Computed values

## (111)-oriented L12-ordered Au$_{3}$Cu surface, 6.9 Å film
PBE+D3 results
calculated E$_{gap}$: 0.00 eV
experiment: bulk Au3Cu (ordered L1_2, Pm-3m): band gap = 0 eV (metallic, no gap)

## Ti5Te4 (I4/m), neutral Ti-on-Te antisite, 27-atom cell, Te-rich
DFT (PBEsol) results
energy of formation: 4.45 eV

## WMoAl10 (P312), neutral Al vacancy (site 2 of 5), 36-atom cell, from the pure elements
DFT (r2SCAN) results
remark: doubtful: it includes the strain energy of another functional's geometry
energy of formation: 2.07 eV

## lithium hydroxide (P4/nmm), sheet, 2 layers
DFT-LDA results
electron affinity: 1.23 eV

## Ti3Al3Si2C4 (P3m1), neutral Si vacancy (site 2 of 2), 48-atom cell
DFT (PBEsol) results
DOS near E$_{F}$ (about ±0.4 eV): 0.267 states/eV per atom

## hafnium vanadium oxide (HfVO$_{4}$) (Cmmm), Hf$_{\mathrm{V}}^{×}$ defect, 24-atom cell
DFT (PBEsol) results
mean radial displacement of the defect's first coordination shell (positive outward): 0.104 angstrom
maximum displacement of a host atom from its unrelaxed position: 0.119 angstrom

## (010)-oriented Pd$_{2}$SiGe surface (Pmc2$_{1}$), 6.2 Å film
DFT (PBEsol) results
mean distance to the closest neighbouring atom: 2.412 angstrom
distance between the top and bottom atomic planes of the slab: 4.966 angstrom
minimum atomic pair distance r$_{min}$: 2.342 angstrom

## (001)-oriented nickel surface (Fm$\bar{3}$m), 8.7 Å film
DFT (PBE) results
DOS near E$_{F}$ (about ±0.2 eV): 1.626 states/eV per atom
DOS spin polarization near E$_{F}$: -79.55 %
maximum site-projected spin moment: 0.735 μB

## silicon carbide (Amm2), Ga$_{\mathrm{Si}}$ defect (next to 4 C), under +3% of biaxial strain in the (001) plane (on the ordered crystal's own axes), 1 in 16
revPBE results
calculated width of the largest electronic gap close to E$_{F}$: 0.523 eV
calculated HOMO-LUMO energy gap ΔE$_{HL}$: 0.000 eV
experiment: undoped SiC (phase not stated): band gap = 2.86 eV (single crystal, 300 K, optical absorption)

## Zr3Ru2WSi3 (Amm2)
DFT-LDA results
remark: doubtful: it includes the strain energy of another functional's geometry
E$_{form}$: -0.86 eV per atom

## rock-salt KCl (Fm-3m), (110) surface, 20.3 Å film
hybrid DFT (HSE06) results
calculated minimum vertical band gap: 5.564 eV
experiment: bulk KCl (Fm-3m): band gap = 8.7 eV

## cubic rubidium magnesium hydride, K replacing Rb, 1 of 8 replaced
DFT (PBEsol) results
a: 4.055 angstrom
average distance from the dopant site to its 12 nearest neighbors: 2.846 angstrom
per-atom volume change ΔV/V$_{0}$: -0.801 %